Formula, Space group, Theory, Remark, Atomic volume [A^3/atom], experiment
BaNiGa2, R-3m, SevenNet-l3i5 (machine-learned potential), -, 23.3, -
Fr3Y2LuS6, C2/m, GGA-PBEsol, -, 28.3, -
Sr4PdAu7Sn2Ge6, I-42m, GGA-PBEsol, -, 21.6, -
Mn6FeCo3Ge6, P312, MACE-MPA-0 (machine-learned potential), -, 12.9, -
Ag2CdGeSe3Te, Cm, HSE, -, 28.0, -
UFeGa, P-62m, PET-OMat-S (machine-learned potential), -, 16.4, -
ordered In0.75Ga0.25P0.5Sb0.5, R3m, PET-MAD-S 1.6 (machine-learned potential), -, 28.6, -
CaYCuTe3, P21/m, HSE, -, 29.6, -
BaVAs2O8, C2/m, GGA-PBEsol, -, 14.3, BaVAs2O8 (P21/c): volume = 13.99 Å³/atom (diffraction)
Y3MnAl3Si2, P-62m, MACE-MPA-0 (machine-learned potential), not the ground state, 19.2, -
KPtF6, R-3m, GGA-PBEsol, -, 15.1, -
GeIn2Te4, C2/m, r2SCAN+rVV10, -, 30.1, -
YPtAg, Cmcm, r2SCAN+SOC, -, 20.4, -
MgYAuAg, F-43m, SevenNet-0 (machine-learned potential), -, 21.2, -
Ni3Ag5, Cmmm, GGA-PBEsol, -, 14.3, -
Sc3PdSn2, P4/mmm, r2SCAN+D3(BJ), -, 20.7, -
BaMnF4, Cmc21, SevenNet-0 (machine-learned potential), not the ground state, 16.8, "volume = 15.93 Å³/atom (245 K, diffraction)"
FePtNi4, P2/m, r²SCAN, -, 11.7, -
AlSiSe, C2/m, rev-vdW-DF2, -, 23.6, -
Bi2O2Se, C2/c, LDA, -, 19.1, Bi2O2Se (I4/mmm): volume = 18.49 Å³/atom (diffraction)
BaAl3GaO7, P63, MACE-MPA-0 (machine-learned potential), -, 12.3, -
ordered Ta1.5Nb0.5MnRu3, I4mm, r²SCAN, -, 15.3, -
Hg2PoTe, P4/mmm, HISS, -, 28.9, -
Ti2MnSe3S3, Cm, rVV10, -, 20.6, -
ordered GeSe0.5Te0.5, R3m, GGA-PBEsol, -, 23.8, -
Sc4Pt2CuZn, C2/m, GGA-PBEsol, -, 17.2, -
Lu2Ni2Sn, P4/mbm, GGA-PBEsol, -, 18.1, -
HgBi2, P-3m1, GGA-PBEsol, doubtful: it relaxed to a cell whose proportions differ from the given one's by over 8%, 30.9, -
Heusler TaCo2Ga, -, SCAN, -, 12.8, volume = 12.99 Å³/atom (diffraction)
Ta3WB4, Cm, MACE-MPA-0 (machine-learned potential), -, 11.1, -
Ta2Ni4AlGe5, I4/mmm, GGA-PBEsol, -, 13.6, -
Pd6CuAg3Sb2, Cm, HSE, doubtful: it relaxed to a cell whose proportions differ from the given one's by over 8%, 16.4, -